Calculated properties

Compound, Space group, Method, Result, measured
W2B, I4/m, DFT (PBEsol), mean atomic volume 12.1 Å³/atom, W2B (I4/mcm): volume = 12.26 Å³/atom (diffraction)
ordered Ga0.2Al0.8Sb, Imm2, r2SCAN+rVV10, theoretical density 4.50 g/cc; energy relative to the most stable decomposition products 1 meV atom⁻¹; cohesive energy per atom 3.43 eV per atom, -